{"formula": "AlB2-type B2V", "sg": "P6/mmm, #191", "expt.": "volume = 7.82 Å³/atom (diffraction)", "xc": "r²SCAN", "mean atomic volume [A^3/atom]": 8}
{"formula": "ordered AgGaS1.5Te0.5", "sg": "C2, #5", "case": "+0.75% biaxial strain in the (010) plane", "xc": "revPBE0", "mean atomic volume [A^3/atom]": 24}
{"formula": "IrLiSnZr", "sg": "F-43m, #216", "xc": "r²SCAN+D3(BJ)", "mean atomic volume [A^3/atom]": 17}
{"formula": "Ag2In2SbSn", "sg": "P4mm, #99", "xc": "DFT-LDA", "mean atomic volume [A^3/atom]": 23}
{"formula": "HfAgGa", "sg": "Amm2", "xc": "HSE03", "mean atomic volume [A^3/atom]": 18}
{"formula": "F2N2Zn", "sg": "C2/m, #12", "xc": "SevenNet-0+D3(BJ) (machine-learned potential)", "mean atomic volume [A^3/atom]": 14}
{"formula": "corundum-type In2S3", "case": "-0.5% biaxial strain in the (10-10) plane", "expt.": "unstrained In2S3 (R-3c): volume = 21.83 Å³/atom (diffraction)", "xc": "HSE", "mean atomic volume [A^3/atom]": 22}
{"formula": "NTiV", "sg": "P4/nmm, #129", "xc": "PET-OMat-S (machine-learned potential)", "mean atomic volume [A^3/atom]": 11}
{"formula": "Fr2SeS2", "sg": "Cmc21", "xc": "r²SCAN+D3(BJ)-ATM+SOC", "mean atomic volume [A^3/atom]": 36}
{"formula": "VFeCoGe", "sg": "F-43m", "xc": "GGA-PBEsol", "mean atomic volume [A^3/atom]": 11}
{"formula": "AgIrTi4", "sg": "P4/mmm, #123", "xc": "HISS", "mean atomic volume [A^3/atom]": 16}
{"formula": "HfV5W2", "sg": "I4/mmm, #139", "xc": "HSE", "mean atomic volume [A^3/atom]": 15}
{"formula": "rocksalt NTi", "sg": "Fm-3m, #225", "case": "-2.4% biaxial strain in the (111) plane", "expt.": "unstrained NTi (Fm-3m): volume = 9.49 Å³/atom (diffraction)", "xc": "GGA-PBEsol", "mean atomic volume [A^3/atom]": 9}
{"formula": "HRbSe", "sg": "P2_1/m, #11", "xc": "r²SCAN", "mean atomic volume [A^3/atom]": 29}
{"formula": "delafossite CuGaO2", "sg": "R-3m", "case": "at 10 GPa", "expt.": "CuGaO2 (R-3m) at ambient pressure: volume = 11.32 Å³/atom (diffraction)", "xc": "r²SCAN+D3(BJ)-ATM", "mean atomic volume [A^3/atom]": 10}
{"formula": "O2Ti-II", "case": "-1% biaxial strain in the (001) plane", "expt.": "unstrained O2Ti (P42/mnm): volume = 10.41 Å³/atom (diffraction)", "xc": "r²SCAN", "mean atomic volume [A^3/atom]": 10}